| formula | symmetry | system | theory | remark | result | observed |
|---|---|---|---|---|---|---|
| InGaO3 | P63/mmc | - | PBE0@PBE | - | computed bandgap energy 3.55 eV | InGaO3 (β-Ga2O3 type, C2/m): band gap = 3.3 eV (approximate) |
| A15 Nb3Pt | Pm-3n | at p = 8 GPa | DFT-PBE | - | density of states within about 0.2 eV of the Fermi energy 1.214 states/eV per atom | - |
| Na2WSe4 | P-62m | - | MACE-MPA-0 (machine-learned potential) | without LO-TO splitting | highest-frequency Γ mode without LO–TO splitting 208 cm⁻¹ | - |
| anatase TiO2 | I41/amd | -1.5% uniaxial strain along [001] | rev-vdW-DF2 | without LO-TO splitting | highest-frequency Γ mode without LO–TO splitting 631 cm⁻¹ | unstrained TiO2 (anatase, I41/amd): highest zone-centre phonon = 639 cm⁻¹ (powder, Raman) |
| MgAuP | P-62m | - | PET-OMat-S (machine-learned potential) | - | ΔE_f -0.31 eV per atom | - |
| Sc2AlN3 | Immm | keeping the Sc2GaN3 lattice | DFT-PBEsol | - | reciprocal of the direction-averaged inverse hole effective mass 0.403 m_e | - |
| NaLuS2 | R-3m | sheared by +2.4% between the [1-100] and [11-20] axes | DFT-PBE | - | lowest zone-centre optic mode frequency (negative when imaginary) 109.4 cm⁻¹ | - |
| W4S3Se5 | P3m1 | +3% biaxial strain in the (0001) plane | PBE+D3(BJ) | - | computed bandgap energy 0.37 eV | - |